| crystal | symmetry | system | lab value | method | remark | result |
|---|---|---|---|---|---|---|
| ordered In0.5Ga0.5S | - | 2D slab, both in-plane lattice constants changed by +3% | - | DFT-r2SCAN | doubtful | ionization potential 6.53 eV |
| LiCuBr2 | P-4m2 | -0.75% biaxial strain in the (001) plane | - | PBE+D3(BJ) | - | unit cell dimension a 4.096 Å; cell parameter along the c axis 5.208 Å; crystallographic density Dx 4.376 g/cm3; average nearest-neighbour interatomic distance 2.480 Å; minimum first-shell distance around Li 2.480 Å; longest Li–X distance (X = first-shell neighbor) 2.480 Å |
| Tl2SeBr6 | Fm-3m | - | - | DFT (LDA) | - | compression modulus 28 GPa |
| stannite-type Cu2HgSiTe4 | - | (001) biaxial strain, ε = -2.4% | - | DFT-PBEsol | doubtful: the gap is so narrow that the bands may be crossed or inverted | theoretical smallest direct gap 0.139 eV |
| Sr2ZrSnO6 | Amm2 | - | - | CHGNet 0.3.0 (machine-learned potential) | - | volume 14.4 Å³/atom |
| FePdB2 | Amm2 | - | - | DFT (LDA) | - | density of states N(E) averaged over approximately EF ± 0.2 eV 0.558 states/eV per atom; average electron speed at the Fermi level 2.709 10⁵ m/s; spin polarization P close to the Fermi level -15.35 %; maximum local spin moment 0.905 μ_B |
| B2 ruthenium monoaluminide | - | - | - | DFT-r2SCAN | - | density of states N(E) averaged over approximately EF ± 0.2 eV 0.757 states/eV per atom; average electron speed at the Fermi level 5.815 10⁵ m/s |
| TaSi4C5 | P3m1 | (0001) biaxial strain, ε = -1.5% | - | DFT-r2SCAN | - | strain perpendicular to the (0001) plane 0.548 % |
| GeZnO2 | R-3m | - | - | DFT-PBE | - | lowest Γ-point phonon frequency excluding acoustic modes (imaginary reported as negative) -138.0 cm^-1 |
| PtCu3Sn4 | P2/m | - | - | PW91 | - | density of states N(E) averaged over approximately EF ± 0.2 eV 0.360 states/eV per atom |
| strontium manganese trioxide | P63/mmc | ferromagnetic configuration | - | DFT-PBE | - | magnetic moment per atom 0.60 μB/atom |
| 4H-Au | P63/mmc | - | - | DFT-PBEsol | - | density of states N(E) averaged over approximately EF ± 0.2 eV 0.292 states/eV per atom |
| Mg2CdZn3O6 | Cm | uniaxially strained by -0.75% along [001] | - | DFT-r2SCAN | - | static dielectric constant κ 8.1 |
| zincblende barium monosulfide | - | - | - | DFT-PBEsol | - | energy relative to the rock-salt phase 280.4 meV/atom |
| α-zirconium | - | pressurized to 8 GPa | Zr (P63/mmc) at ambient pressure: volume 23.28 Å³/atom (diffraction) | DFT (LDA) | - | volume 20.3 Å³/atom |
| LaCoAl2 | Cmmm | +1% biaxial strain in the (001) plane | - | PET-OMat-S (machine-learned potential) | - | volume 20.4 Å³/atom |